Simulation summary

| crystal | space group | case | experimental value | method | remark | result |
|---|---|---|---|---|---|---|
| Pb2HfTaO6 | P4/mmm | - | - | LDA | - | formation energy per atom -2.6 eV atom⁻¹ |
| SnZnO2 | P4mm | - | - | PBE+D3+U | doubtful | effective mass of electrons 0.52 m₀ |
| B20 NiSi | - | (001) biaxial strain, ε = +1.6% | unstrained NiSi (Pnma): band gap = 0 eV (a metal, no gap) | PBE | - | theoretical VBM–CBM gap 0.0 eV |
| CuAlCl2Br2 | Cm | +1% uniaxial strain along [010] | - | LDA | - | volume 22 Å^3/atom |
| AlBP2 | P-6m2 | - | - | PBE+D3(BJ) | - | ρ_calc 1.804 g/cm^3; nearest-neighbor distance averaged over all atoms 2.092 angstrom; a-axis lattice constant 3.624 angstrom; cell parameter along the c axis 8.074 angstrom; average nearest-neighbor distance at the 3-coordinate P site 2.092 angstrom |
| InLi2Ni | F-43m | - | - | PW91 | - | formation energy per atom -0.2 eV atom⁻¹ |
| Hf2O8SnZr | Cmmm | at 1.5 GPa | - | PBE | - | volume 13 Å^3/atom |
| HfTaC2 | P2/m | P4/mmm order | - | PBE | - | DOS near EF (about ±0.4 eV) 0.264 states/eV per atom; energy relative to the ordered Pm structure 15.24 meV per atom |
| MoNbO5 | Amm2 | (001) biaxial strain, ε = +2.4% | - | PET-OMat-S (machine-learned potential) | - | volume 15 Å^3/atom |
| zircon-type HfO4Si | - | - | a = 6.57, c = 5.96 Å (hafnon), density = 6.97 g/cm³ (zircon type (hafnon), synthetic) | PBEsol | - | a-axis lattice constant 6.561 angstrom; cell parameter along the c axis 5.961 angstrom; ρ_calc 7.003 g/cm^3; nearest-neighbor distance averaged over all atoms 1.710 angstrom |
| ZnB2CSi | Pmn21 | - | - | PBE | - | theoretical VBM–CBM gap 0.0 eV |
| ZnBi2Te4 | - | sheet, +2.4% biaxial strain in its plane | - | LDA | - | EA 4.7 eV |
| HfTiMoN3 | I4mm | - | - | MACE-MPA-0 (machine-learned potential) | - | Voigt–Reuss–Hill shear modulus 109.7 GPa; Young's modulus (Voigt–Reuss–Hill average) 290.3 GPa; c11 469.5 GPa; c12 253.5 GPa; c13 172.1 GPa; c33 367.5 GPa |
| Al6As8BGa | P-42m | - | - | PET-OMAD-S (machine-learned potential) | without LO-TO splitting | maximum zone-center phonon frequency (no LO-TO splitting) 536 cm⁻¹ |
| Al2CoRh | P4/mmm | - | - | PET-OMat-S (machine-learned potential) | without LO-TO splitting | maximum zone-center phonon frequency (no LO-TO splitting) 365 cm⁻¹ |
| Rb2Ag2Ti2PN3 | Fmm2 | - | - | SCAN | - | theoretical smallest direct gap 0.705 eV |
| MgPb5S4Se2 | Amm2 | - | - | MACE-MPA-0 (machine-learned potential) | doubtful: it includes the strain energy of another functional's geometry | formation energy per atom -0.5 eV atom⁻¹ |
| As2Cr2Sr | I4/mmm | - | - | SCAN | - | net magnetic moment μ 0.0 μB per atom |
| Ga3InN3Sb | P3m1 | (0001) biaxial strain, ε = -2% | - | GFN1-xTB (tight binding) | - | volume 15 Å^3/atom |
| Fe2CoNi2 | I4mm | - | - | PBEsol | - | volume 11 Å^3/atom |
| Al8CuNbRh2 | Cmmm | - | - | MACE-MPA-0 (machine-learned potential) | - | bulk modulus B 113 GPa |
| Nb2CoInS2 | Pm | +3% biaxial strain in the (001) plane | - | SevenNet-0 (machine-learned potential) | - | total energy per atom referenced to zero strain 13.53 meV per atom; average in-plane stress (tensile positive) 4.294 GPa |
| Si3TaW2 | Cm | - | - | PET-OMAD-S (machine-learned potential) | - | volume 15 Å^3/atom |
| Hf2TiSnS8 | - | sheet | - | PBEsol | - | ionization potential 6.3 eV |
| K5CsS6 | Amm2 | - | - | PBE | without LO-TO splitting | maximum zone-center phonon frequency (no LO-TO splitting) 456 cm⁻¹ |
| Nb2ReTi | P2/m | (001) biaxial strain, ε = +1.2% | - | PBEsol | - | a-axis lattice constant 2.841 angstrom; unit cell dimension b 4.570 angstrom; cell parameter along the c axis 5.165 angstrom; ρ_calc 10.63 g/cm^3; nearest-neighbor distance averaged over all atoms 2.674 angstrom; d_min(Ti–first shell) 2.676 angstrom |
| HfO8Zr3 | P-42m | (110) biaxial strain, ε = -3% | - | PBEsol | doubtful | effective mass of electrons 1.27 m₀ |
| Mo2N3Ta | P-3m1 | - | - | PET-MAD-S 1.6 (machine-learned potential) | - | formation energy per atom -0.7 eV atom⁻¹ |
| Sn2GeC2 | R3m | - | - | TPSS | - | DOS near EF (about ±0.2 eV) 0.254 states/eV per atom |
| WMoTe4 | P-6m2 | - | - | GW (G₀W₀@LDA) | - | theoretical VBM–CBM gap 1.1 eV |
| Sc2GeSiO7 | Cm | - | - | PBEsol | - | effective mass of electrons 2.40 m₀ |
| layered perovskite F4K2Mn | - | - | - | LDA | - | theoretical VBM–CBM gap 2.0 eV |